crystal  space group  case  experimental value  functional  remark  result
SnZn3Zr4O12  #204  -  -  mBJ  -  theoretical Eg (direct) 3.867 eV
ordered Mg0.5Cd0.5S  #156  in the MgCdSe2 lattice  -  PBE0@PBE  -  theoretical band-gap energy 3.08 eV
HgZn2S2Se  #156  -  -  LDA  -  hole conductivity effective mass (directional harmonic mean) 0.168 m0; Hill-averaged shear modulus GH 25.94 GPa; E_VRH 69.54 GPa; stiffness matrix element C11 110.1 GPa; stiffness matrix element C12 52.26 GPa
HfMoSi4  F222  -  -  MACE-MPA-0 (machine-learned potential)  -  Hill-averaged shear modulus GH 105.7 GPa; E_VRH 266.6 GPa
YScGa2O6  P-3m1  -  -  SevenNet-0 (machine-learned potential)  -  stiffness matrix element C44 98.99 GPa; Voigt-Reuss-Hill Poisson ratio ν_VRH 0.315; vL (polycrystal) 7.165 km s⁻¹; polycrystalline transverse sound velocity 3.721 km s⁻¹; Debye temperature derived from elastic moduli 540.5 K
In4GaAl2P7  #160  -  -  GFN1-xTB (tight binding)  -  cell volume per atom 24.3 A^3/atom
Al4PAs3  Cm  -1.5% biaxial strain in the (001) plane  -  PBEsol  -  hole conductivity effective mass (directional harmonic mean) 0.343 m0; energy relative to the unstrained structure 4.327 meV atom⁻¹; average in-plane stress (σxx + σyy)/2 (tensile > 0) -2.067 GPa
Ge3SiO8  Cmmm  +1.5% biaxial strain in the (100) plane, other dimensions held  -  AM05  -  theoretical band-gap energy 1.22 eV
ScGe2SbSe5  #156  +3% uniaxial strain parallel to [1-100]  -  rev-vdW-DF2  -  lattice parameter along the a axis 4.043 Å; lattice constant c 15.88 Å; density ρ 5.323 g/cm³; mean NN distance 2.703 Å; minimum distance from Ge to its nearest neighbors 2.697 Å; longest Ge–neighbour distance in the first coordination sphere 3.011 Å
K5NaSe3  #189  -  -  vdW-DF2  -  cell volume per atom 36.9 A^3/atom
NiCoF2Cl2  #65  -  -  rSCAN  -  theoretical band-gap energy 0.88 eV
cuprite-type silver(I) oxide  -  -  Debye temperature = 90 K  MACE-MPA-0 (machine-learned potential)  -  vL (polycrystal) 3.098 km s⁻¹; polycrystalline transverse sound velocity 0.718 km s⁻¹; Debye temperature derived from elastic moduli 91.75 K
Rb2Mg8YLuSb8  #12  -  -  revPBE  -  hole conductivity effective mass (directional harmonic mean) 0.193 m0
Y4Sc3GaN8  #10  -  -  PBEsol  -  ΔHf -1.67 eV atom⁻¹
InP  P4/nmm  -  -  LDA  doubtful  density of states at the Fermi energy 0.256 states/eV per atom; average vF 3.801 10⁵ m/s
PtFeCoNi  #25  in the MnFeCoNi lattice  -  PBEsol  -  D(E) averaged from about 0.2 eV below to about 0.2 eV above EF 1.246 states/eV per atom; average vF 2.666 10⁵ m/s; degree of spin polarisation around EF -22.23 %; largest on-site spin moment 2.304 Bohr magnetons; unscreened plasma energy averaged over polarisation directions 6.180 eV; mean ρ0 × λ over crystal directions 5.540 10⁻¹⁶ Ω m²
ordered Ge0.375Si0.625  #156  -3% biaxial strain parallel to (0001), zero out-of-plane strain  -  LDA  doubtful: the gap is so narrow that the bands may be crossed or inverted  theoretical Eg (direct) 0.989 eV
HfZr3C2N2  #25  -  -  PET-OMat-S (machine-learned potential)  -  cell volume per atom 12.5 A^3/atom
alpha-lithia  -  (110) in-plane biaxial strain of +1.2%  unstrained Li2O (Fm-3m): volume = 8.18 Å³/atom (diffraction)  PBE+D3  -  cell volume per atom 8.3 A^3/atom
Na2PtO2  #71  -  -  LDA  doubtful  hole conductivity effective mass (directional harmonic mean) 2.327 m0
Fe2CoAu  #123  (110) in-plane biaxial strain of -1.5%  -  PBEsol  -  D(E) averaged from about 0.2 eV below to about 0.2 eV above EF 0.956 states/eV per atom; average vF 2.801 10⁵ m/s; degree of spin polarisation around EF -66.91 %; largest on-site spin moment 2.674 Bohr magnetons
ordered Sn0.2Si0.8C  #156  +1.5% uniaxial strain parallel to [11-20]  -  PBE+D3(BJ)  -  theoretical Eg (direct) 2.659 eV
TiTaSi4  #38  (001) in-plane biaxial strain of -0.75%  -  PBEsol  -  lattice parameter along the a axis 3.549 Å; unit-cell edge length b 3.502 Å; lattice constant c 13.65 Å; density ρ 6.677 g/cm³; mean NN distance 2.489 Å; minimum distance from Si to its nearest neighbors 2.402 Å
ScRuNi2O6  #146  -  -  PET-OMat-S (machine-learned potential)  not the ground state; without LO-TO splitting  highest Γ-point phonon frequency 691 cm⁻¹
RuNiAl2  #123  (110) in-plane biaxial strain of +1%  -  PBEsol  -  εzz (z normal to the (110) plane) -0.586 %
WMo3Te8  Imm2  +1.5% uniaxial strain along [001]  -  HSE06  -  theoretical band-gap energy 1.12 eV
InAuNiSn  P3m1  -  -  MACE-MPA-0 (machine-learned potential)  -  cell volume per atom 20.4 A^3/atom
Sr2TiSnO6  P4/mmm  +1% uniaxial strain along [100], other dimensions held  -  PBEsol  -  theoretical Eg (direct) 2.986 eV
MoCo2  #227  -  -  PBEsol  -  total magnetic moment per atom 0.38 μB/atom
ordered Zn0.75Hg0.25S  #156  -  -  r²SCAN  -  cell volume per atom 21.0 A^3/atom
TiSi2O6  #21  (001) in-plane biaxial strain of -1%  -  PBE  -  theoretical band-gap energy 4.10 eV
InAlNBr  #160  in the NaAlNBr lattice  -  rev-vdW-DF2  -  D(E) averaged from about 0.2 eV below to about 0.2 eV above EF 0.322 states/eV per atom; average vF 3.717 10⁵ m/s